Calculated properties

Crystal	Symmetry	System	measured	Theory	Remark	Result
TaIr2	Cmmm	-	-	MACE-MPA-0 (machine-learned potential)	-	G_Hill 155.8 GPa; modulus of elasticity (Hill average) 406.2 GPa; ν (Hill average) 0.303; longitudinal acoustic velocity (polycrystalline average) 5.213 km s⁻¹; shear sound speed (polycrystalline) 2.769 km s⁻¹; θD from the mean sound velocity 370.3 K
Ti2MoPd	Fm-3m	(110) surface, 4.4 Å film	-	EAM (force field)	-	surface energy γ 1.52 J/m2
Ti8V4Pd3Au	Cm	-	-	r2SCAN	-	formation enthalpy -0.29 eV per atom
K2NaNbSe4(100) slab	I-42m	15.9 Å film	-	HISS	doubtful: the cells may differ in a second way, such as a distortion that only some of them made, so their differences needn't come from the stated change	conduction band minimum below the vacuum level 3.69 eV
SnSi2Ge3C2	Pmm2	-	-	PBEsol	doubtful: the cell and its end members may not have kept one structure	mixing energy relative to SnSi5C2 and SnGe5C2 in the Pmm2 structure 14.12 meV/atom
MnFe2CoNi2(110) slab	P4/mmm	5.2 Å film	-	SOGGA	doubtful: it includes the strain energy of another functional's geometry	surface energy γ 2.80 J/m2
SrCrMn2F8(100) slab	Cmmm	7.0 Å film	-	PBEsol+DMFT	not the ground state	max. long-lived d moment (PM state) 4.925 μ_B; largest instantaneous d-shell magnetic moment 4.933 μ_B
NbSe2Br2	C2/m	isolated sheet, 2 layers	-	HSE06+D3	-	cleaving energy 0.20 J/m2
AgCNS	Pnnm	Se_{S} defect, 25% Se	AgCNS (C2/c): band gap 3.4 eV (powder, nanostructure, diffuse reflectance)	RS-DDH	-	calculated largest spacing between adjacent energy levels near the Fermi level 4.247 eV; calculated energy gap between occupied and unoccupied states 4.247 eV
La4AlSn3	Pmm2	Cd_{Al} defect, 1 in 4	-	rMS-RPBEl	doubtful: it includes the strain energy of another functional's geometry	substitution energy 0.23 eV
Ca2HfO4(100) slab	Pbam	14.2 Å film	-	mTASK	-	calculated Eg 4.69 eV
Na3Ba3AsSb2	P-62m	(10-10) surface, 7.2 Å film	-	HSE06	-	ionization potential 3.10 eV
TiGe	Cmcm	(001) surface, 16.5 Å film	-	PBEsol	-	calculated Eg 0.00 eV
La4Zr3O12	R-3	-	-	r2SCAN+D3(BJ)-ATM	-	calculated largest spacing between adjacent energy levels near the Fermi level 4.519 eV; calculated energy gap between occupied and unoccupied states 4.519 eV
LiIrF6(10-10) slab	R-3	4.5 Å film	-	LDA	doubtful: it includes the strain energy of another functional's geometry	surface energy γ 0.28 J/m2
In4AlP3As2	I-4m2	-	-	r2SCAN	-	mean atomic volume 25.6 A^3/atom